DFT results

With r²SCAN, we obtain for Cl substituting for C in TiNbInC (space group P-6m2) (1 in 8) a near-Fermi-level density of states (DOS, window half-width ≈ 0.4 eV) of 0.473 states/eV per atom.

Calculations on an isolated sheet of titanium diselenide with PBEsol yield a near-Fermi-level density of states (DOS, window half-width ≈ 0.4 eV) of 0.297 states/eV per atom.

Calculations on zirconium substituting for titanium in MoTiSi2 (space group Pmn2_1) (25% Zr doping) with PBEsol yield a near-Fermi-level density of states (DOS, window half-width ≈ 0.4 eV) of 0.556 states/eV per atom.

Calculations on a neutral hafnium-site vacancy in ordered Hf0.5Ti0.5Si2 (space group F222) (36-atom supercell) with PBE yield a near-Fermi-level density of states (DOS, window half-width ≈ 0.4 eV) of 0.418 states/eV per atom.

With LAK, we obtain for platinum digermanide (space group Pnnm) a near-Fermi-level density of states (DOS, window half-width ≈ 0.4 eV) of 0.362 states/eV per atom.

Calculations on In4As2NSb (space group Pm) with PBE yield a near-Fermi-level density of states (DOS, window half-width ≈ 0.4 eV) of 0.146 states/eV per atom.

Calculations on ordered ZrS1.5Se0.5 (space group P3m1) with LDA yield a near-Fermi-level density of states (DOS, window half-width ≈ 0.4 eV) of 0.310 states/eV per atom.

Calculations on TaNb2C3 (space group R32) with r²SCAN yield a near-Fermi-level density of states (DOS, window half-width ≈ 0.4 eV) of 0.712 states/eV per atom, a Hill shear modulus of 110.3 GPa, a polycrystalline Young's modulus (Hill) of 293.3 GPa, a highest phonon frequency at q = 0 for the cell used in the calculation of 521.6 cm^-1 and an energy of mixing ΔE_mix (reference states: NbC and TaC, both in space group P-6m2) of -0.283 meV per atom.

Calculations on Fe3N (space group P6322) with optB88-vdW yield a near-Fermi-level density of states (DOS, window half-width ≈ 0.4 eV) of 0.881 states/eV per atom, a spin polarisation of the electronic states near the Fermi level of -37.53 % and a max. atomic spin moment ms of 1.959 Bohr magnetons. Experiment gives it an ordered moment of 2 μB (powder, for Fe, SQUID magnetometry).

With PBE, we obtain for Bi2SnSeS2 (space group Immm) a near-Fermi-level density of states (DOS, window half-width ≈ 0.4 eV) of 0.452 states/eV per atom.

Calculations on gold substituting for zinc in sodium zinc antimonide (space group P4/nmm) (1/8 substitution) with LDA yield a near-Fermi-level density of states (DOS, window half-width ≈ 0.4 eV) of 0.176 states/eV per atom.

With MS2, we obtain for CsCl-type ZnY a near-Fermi-level density of states (DOS, window half-width ≈ 0.4 eV) of 0.859 states/eV per atom.